Calculated properties

Task: estimate the PBEsol+D3 result for RbNaZnSe2 in I-4m2.
Answer: formation energy -1.00 eV/atom

Q: What does HSE06 give for MgSrO2 in P4/mmm, #123?
A: The calculated smallest direct gap is 3.534 eV and the hole mass (harmonic mean over directions) is 1.002 m_e.

Q: What does HISS give for AlGa3N2P2 in Amm2, #38?
A: The volume is 15.0 Å³/atom.

Q: What does r²SCAN give for PtPd2Ga in Fmmm?
A: The phonon-limited resistivity at 300 K is 23.6 μΩ cm.

Q: What does HSE06 give for Nb5Mo in Cmmm (-1.2% uniaxial strain along [010]) (remark: doubtful: differences from other cells or methods may come from unequal k-meshes, smearings or other settings; without LO-TO splitting)?
A: The highest zone-center phonon frequency is 246 cm-1.

Task: estimate the WC result for InGaAsBi in I212121, #24.
Answer: formation energy -0.06 eV/atom

Q: What does PET-OMat-S (machine-learned potential) give for Pd3W in I4/mmm, #139 (external pressure of 10 GPa) (remark: without LO-TO splitting)?
A: The highest zone-center phonon frequency is 226 cm-1.

Task: estimate the HSEsol result for WNbSSe3 in P3m1, #156 (+1.6% (0001) biaxial strain, out-of-plane dimension fixed).
Answer: calculated band gap 0.00 eV

Q: What does r²SCAN give for Heusler ScPd2Sn in Fm-3m (+3% uniaxial strain along [001])?
A: The resistivity from phonons at 300 K (in the basal plane) is 50.89 μΩ cm, the resistivity from phonons at 300 K (along c) is 46.40 μΩ cm, the electron-phonon coupling constant λ is 0.783 and the electrons' mean free path at 300 K is 3.538 nm.
As measured, unstrained ScPd2Sn (Fm-3m) has an electron–phonon coupling constant of 0.52 (polycrystal, by McMillan's formula, inverted McMillan formula from Tc and the Debye temperature). As measured, unstrained ScPd2Sn (Fm-3m) has a resistivity of 86.38 μΩ cm (polycrystal, 300 K, ac van der Pauw four-probe).

Task: estimate the r2SCAN+D3(BJ) result for δ-GaSe (uniaxial strain ε = +2% along [11-20]).
Answer: mean transverse strain -0.470 %

Q: What does HSE06 give for Cu2AgAsTe4 in I-42m, #121?
A: The formation energy is -0.12 eV/atom.

Q: What does r²SCAN give for GaMnSi in P4/nmm, #129?
A: The lattice constant a is 3.025 Å, the lattice constant c is 7.910 Å, the density is 7.006 g/cm³, the mean distance to the nearest neighbour is 2.443 Å and the mean distance from Mn to its 14 nearest neighbours is 2.671 Å.

Task: estimate the vdW-DF3-opt1 result for CuMg5 in P-62m, #189.
Answer: formation energy 0.02 eV/atom

Task: estimate the LDA result for Cs2V2TeSSe4 in P1.
Answer: formation energy -0.85 eV/atom

Q: What does PBEsol give for AlIn5As2Sb4 in P3m1, #156 (+2% equibiaxial strain in (0001))?
A: The energy relative to the unstrained cell is 7.160 meV/atom and the mean in-plane stress, positive in tension is 1.776 GPa.

Q: What does r2SCAN+D3(BJ) give for ZnLaPO in R-3m, #166 (remark: without LO-TO splitting)?
A: The highest zone-center phonon frequency is 420 cm-1.

Task: estimate the LDA result for MoW3Se8 in P-6m2, #187 (-2.4% equibiaxial strain in (0001)).
Answer: calculated band gap 0.97 eV

Q: What does LDA give for AuTa3 in P4/mmm, #123?
A: The volume is 17.1 Å³/atom.
As measured, AuTa3 (Pm-3n) has a volume of 17.78 Å³/atom (diffraction).

Task: estimate the LDA result for AlKSe2 in I-42d, #122.
Answer: mean electron effective mass 0.24 m_e

Q: What does PET-OMat-S (machine-learned potential) give for AlPtCoTi in F222, #22?
A: The volume is 13.9 Å³/atom.

Task: estimate the r²SCAN result for InAgAu4 in C2/m, #12 (uniaxial strain ε = +1.6% along [001]).
Answer: lowest optical phonon at the zone centre (negative if imaginary) 39.48 cm⁻¹

Q: What does SevenNet-0 (machine-learned potential) give for NbMo2ZrN4 in P4/mmm, #123?
A: The volume is 10.9 Å³/atom.

Q: What does LAK give for chalcopyrite CuBS2?
A: The calculated band gap is 2.19 eV.
In experiments on it, the optical gap is 3.61 eV (at an unstated temperature, by diffuse reflectance, on a powder).

Q: What does HSE06+BSE give for FrK3F4 in Cmmm?
A: The binding energy of the lowest direct exciton is 1.310 eV, the energy of the lowest bright exciton is 5.799 eV and the refractive index at 589 nm with excitons is 1.533.

Task: estimate the r²SCAN result for Ru2Al3 in I4/mmm (-4.5% biaxial strain in the (110) plane) (remark: without LO-TO splitting).
Answer: highest zone-center phonon frequency 474 cm-1

Task: estimate the PET-MAD-S 1.6 (machine-learned potential) result for BiAgLiNa in F-43m, #216.
Answer: formation energy -0.36 eV/atom

Q: What does DD-PBE0 give for VGaO4 in Cmcm, #63?
A: The calculated smallest direct gap is 5.513 eV.

Task: estimate the CHGNet 0.3.0 (machine-learned potential) result for VFe3 in Pm-3m.
Answer: lowest optical phonon at the zone centre (negative if imaginary) 148.8 cm⁻¹

Task: estimate the r2SCANh result for Ga2AlCd3Sb3Te3 in Cm, #8.
Answer: calculated band gap 1.09 eV

Q: What does PBEsol give for Sn2Pb3Se2Te3 in R3m (-2.4% uniaxial strain along [1-100])?
A: The volume is 30.2 Å³/atom.

Q: What does PBEsol give for ZnNiNa2O4 in P2/m, #10 (uniaxial strain ε = +2.4% along [100])?
A: The calculated band gap is 0.00 eV.

Q: What does LDA give for In3PAs2 in Cmc21, #36 (remark: doubtful: it includes the strain energy of another functional's geometry)?
A: The formation energy is -0.19 eV/atom.